Simulation summary

r2SCAN meta-GGA gives cubic Sr6ZrO8 (space group Fm-3m) (at 6 gigapascals) (remark: without LO-TO splitting) a highest zone-center phonon of 589 cm-1.
PET-OMat-S (machine-learned potential) predicts that rhombohedral CuZr2N (space group R-3m) (remark: without LO-TO splitting) has a highest zone-center phonon of 474 cm-1.
B3LYP gives orthorhombic Sr4SiGeO8 (space group F222) (shear strain of +0.75% between the [100] and [001] directions) (remark: without LO-TO splitting) a highest zone-center phonon of 869 cm-1.
HSE06 hybrid DFT predicts that CGe2Si5 (space group I-42m) (+2.25% shear strain between [110] and [001]) (remark: without LO-TO splitting) has a highest zone-center phonon of 698 cm-1.
PET-OMat-S (machine-learned potential) predicts that monoclinic CsVSe2 (space group C2/c) (remark: without LO-TO splitting) has a highest zone-center phonon of 341 cm-1.
MACE-MPA-0 (machine-learned potential) gives NiAs-type NbS (space group P63/mmc) (-1.5% biaxial strain in the (10-10) plane) (remark: without LO-TO splitting) a highest zone-center phonon of 396 cm-1.
rVV10 gives Hf2PtS5Se (space group P3m1) (+2% uniaxial strain along [1-100]) (remark: without LO-TO splitting) a highest zone-center phonon of 315 cm-1.
MACE-MPA-0 (machine-learned potential) gives MnCo2Al (space group Fm-3m) (remark: without LO-TO splitting) a highest zone-center phonon of 325 cm-1.
r²SCAN+D3(BJ) predicts that triclinic iodine trichloride (ICl3) (space group P-1) (remark: without LO-TO splitting) has a highest zone-center phonon of 340 cm-1.
HSE06 hybrid DFT predicts that orthorhombic Ta3Rh5 (space group Cmmm) (-0.8% equibiaxial strain in (001)) (remark: without LO-TO splitting) has a highest zone-center phonon of 226 cm-1.
PET-OMAD-S (machine-learned potential) predicts that cubic TiNbMo2 (space group Fm-3m) (remark: without LO-TO splitting) has a highest zone-center phonon of 273 cm-1.
HSE12s gives tetragonal CaSc2Rh3 (space group P4/mmm) (remark: without LO-TO splitting) a highest zone-center phonon of 292 cm-1.
HSE06 hybrid DFT gives rhombohedral ZnIn4P4S (space group R3m) (remark: without LO-TO splitting) a highest zone-center phonon of 359 cm-1.
DFT (PBEsol) predicts that cubic Ba2IrZnO6 (space group Fm-3m) (at 12 gigapascals) (remark: not the ground state; without LO-TO splitting) has a highest zone-center phonon of 797 cm-1.
MACE-MPA-0 (machine-learned potential) predicts that monoclinic InAl3N2As2 (space group Cm) (remark: without LO-TO splitting) has a highest zone-center phonon of 628 cm-1.
DFT (PBEsol) gives tetragonal BSi2P (space group I-42d) (at 12 gigapascals) (remark: without LO-TO splitting) a highest zone-center phonon of 839 cm-1.
r2SCAN meta-GGA predicts that monoclinic Sr4CdHgAs4 (space group Cm) (-1% equibiaxial strain in (001)) (remark: without LO-TO splitting) has a highest zone-center phonon of 185 cm-1.
r²SCAN+rVV10 gives GeSb2Te4 (space group R3m) (+0.75% shear strain between [1-100] and [0001]) (remark: without LO-TO splitting) a highest zone-center phonon of 186 cm-1. Experiment gives GeSb2Te4 (alloy, R-3m) a highest zone-centre phonon of 172.5 cm⁻¹ (film, Raman scattering at 633 nm).
r²SCAN+D3(BJ) gives orthorhombic diphosphorus trisulfide (P2S3) (space group Pnma) (remark: without LO-TO splitting) a highest zone-center phonon of 530 cm-1.
r2SCAN meta-GGA predicts that monoclinic Sc2In2GaN5 (space group C2/m) (remark: without LO-TO splitting) has a highest zone-center phonon of 620 cm-1.
r²SCAN+D3(BJ) predicts that trigonal HfTi4S4Se6 (space group P3m1) (remark: without LO-TO splitting) has a highest zone-center phonon of 365 cm-1.
DFT (PBEsol) gives Al2B3N4As (space group Imm2) (remark: without LO-TO splitting) a highest zone-center phonon of 959 cm-1.
PET-OMAD-S (machine-learned potential) gives Zr2S (space group P63/mmc) (+1.5% uniaxial strain along [0001], other dimensions held) (remark: without LO-TO splitting) a highest zone-center phonon of 312 cm-1.
DFT (PBEsol) predicts that cubic ScCuNiSn (space group F-43m) (remark: without LO-TO splitting) has a highest zone-center phonon of 241 cm-1.